DFT results

## cubic TaPt (space group Pm-3m)
HSE12 results
electronic DOS in a window of about ±0.2 eV centered on the Fermi energy: 0.960 states/eV per atom
avg. Fermi velocity vF: 5.943 10⁵ m/s

## tetragonal MgSc2Co (space group P4/mmm)
DFT-LDA results
theoretical electronic band gap: 0.00 eV

## hexagonal CrRhAs (space group P-62m), parallel (FM) spin order
WC results
electronic DOS in a window of about ±0.2 eV centered on the Fermi energy: 0.944 states/eV per atom
spin polarization near EF: 28.62 %
maximum spin magnetic moment on a single atom: 3.181 μB
experimental value: CrRhAs (P-62m): ordered moment 2.21 μB (for Cr, 3.5 K, neutron powder diffraction)

## monoclinic HfTi2CrC4 (space group C2/m)
MACE-MPA-0 (machine-learned potential) results
E_form: -0.64 eV/atom

## orthorhombic Mn2HfTeO8 (space group Cmmm), FM spin arrangement
mBEEF results
theoretical electronic band gap: 0.00 eV

## orthorhombic CrRhNi2 (space group F222), under biaxial strain of -2.4% in the (001) plane
LAK results
electronic DOS in a window of about ±0.4 eV centered on the Fermi energy: 0.981 states/eV per atom
spin polarization near EF: -25.71 %
maximum spin magnetic moment on a single atom: 2.985 μB

## tetragonal ordered CaTe0.5Se0.5 (space group P4/mmm)
r²SCAN results
density: 4.373 g/cm³
⟨dNN⟩: 3.282 Å
lattice constant a: 5.354 Å
unit-cell parameter c: 3.798 Å
average of the 8 shortest interatomic distances from the Ca site: 3.282 Å

## monoclinic Sc8FeCu2 (space group C2/m)
GGA-PBEsol results
mean atomic volume: 19.2 A^3/atom

## Al8P7As (space group Fmm2), on the lattice of Ga8P7As
MGGAC results
directional harmonic mean hole mass ⟨1/mh*⟩⁻¹: 0.406 mₑ

## rhombohedral Ag3NbS3Te (space group R3m)
TASK results
directional harmonic mean hole mass ⟨1/mh*⟩⁻¹: 0.722 mₑ

## orthorhombic In7Pb5 (space group Pmm2), under biaxial strain of +1.5% in the (001) plane
HSE results
electronic DOS in a window of about ±0.4 eV centered on the Fermi energy: 0.432 states/eV per atom
mean biaxial stress (tension positive): 0.540 GPa

## rhombohedral InPF6 (space group R-3)
mBEEF results
directional harmonic mean hole mass ⟨1/mh*⟩⁻¹: 3.877 mₑ

## ZrRuSi (space group P4/nmm)
LAK results
remark: doubtful: it includes the strain energy of another functional's geometry
total energy with respect to the Pnma structure: 144.6 meV per atom

## tetragonal Ca5CrNi2O8 (space group P4/mmm)
GGA-PBEsol results
lowest zone-center optical phonon frequency (negative if imaginary): -189.4 cm^-1

## trigonal VPt2S2Se4 (space group P-3m1), FM spin arrangement
rev-vdW-DF2 results
magnetic moment: 0.15 μB per atom

## tetragonal Pt3Mg (space group I4/mmm)
MACE-MPA-0 (machine-learned potential) results
bulk elastic modulus: 162 GPa

## monoclinic Ge2S5 (space group C2/m)
HSE results
E_form: 0.12 eV/atom

## tetragonal ScCrC2 (space group P4/nmm)
r²SCAN results
bulk elastic modulus: 208 GPa

## LiH3O2 (space group C2/m), +1.5% biaxial strain in the (001) plane, other dimensions held
HSE06+D3 results
electron band mass: 0.56 mₑ

## Li2SiWO6 (space group R3)
GGA-PBEsol results
lowest zone-center optical phonon frequency (negative if imaginary): 148.3 cm^-1
direction-averaged optical dielectric constant: 4.127
long-wavelength refractive index n∞ averaged over polarisation directions: 2.031
birefringence (ne − no): -0.324

## hexagonal La3Ag2NiSn3 (space group P-62m)
r²SCAN results
elastic stiffness c33: 102.8 GPa
elastic stiffness c44: 39.17 GPa
νH: 0.304
aggregate compressional wave velocity VP: 3.805 km/s
S-wave velocity of the polycrystalline material: 2.019 km/s
Debye temperature from elastic constants: 230.2 K

## CdPbCu4O6 (space group Pmm2), on the lattice of CaCdCu4O6
rMS-RPBEl results
electronic DOS in a window of about ±0.4 eV centered on the Fermi energy: 0.322 states/eV per atom

## tetragonal ordered SrTe0.25Se0.75 (space group P4/mmm)
SevenNet-0 (machine-learned potential) results
isotropic shear modulus μ (Hill approximation): 19.85 GPa
Hill-averaged Young's modulus: 50.51 GPa
elastic stiffness c11: 57.42 GPa
elastic stiffness c12: 32.05 GPa
elastic stiffness c13: 18.72 GPa
elastic stiffness c33: 79.08 GPa

## trigonal CaPdPO6 (space group P312), under biaxial strain of -3.6% in the (0001) plane
r2SCAN+rVV10 results
mean atomic volume: 10.9 A^3/atom